Calculated properties

optB88-vdW gives Zr4Se3S5 in Cm (remark: doubtful: it includes the strain energy of another functional's geometry) an E_f of -1.6 eV/atom. PET-MAD-S 1.6 (machine-learned potential) predicts that Ba2Zn2SiSn in P-6m2 has an E_f of -0.6 eV/atom. PBEsol gives Na2LiN9 in C2/m an E_f of -0.2 eV/atom. PBEsol predicts that Ta6V2CrCo3 in Immm has an E_f of -0.1 eV/atom. As measured, TiNi2In (Fm-3m) has a formation enthalpy of -114 kJ/mol (by high-temperature direct reaction calorimetry). AM05 predicts that full-Heusler TiNi2In (remark: doubtful: it includes the strain energy of another functional's geometry) has an E_f of -0.4 eV/atom. HSE06 predicts that HgSnN2 in I-42d has an E_f of 0.6 eV/atom. SG4 predicts that AgNbWAl9 in Fmm2 (remark: doubtful: it includes the strain energy of another functional's geometry) has an E_f of -0.1 eV/atom. SCAN predicts that Zn2SnGeP4 in I-4 (remark: doubtful: it includes the strain energy of another functional's geometry) has an E_f of -0.2 eV/atom. r²SCAN gives Ba8CuAu3 in C2/m an E_f of -0.4 eV/atom. r²SCAN predicts that KNaSn2Cl6 in R3 has an E_f of -1.5 eV/atom. PBEsol gives HfZrZn in P63/mmc an E_f of -0.1 eV/atom. SOGGA predicts that Ni5SbTe2 in I4/mmm (remark: doubtful: it includes the strain energy of another functional's geometry) has an E_f of -0.2 eV/atom.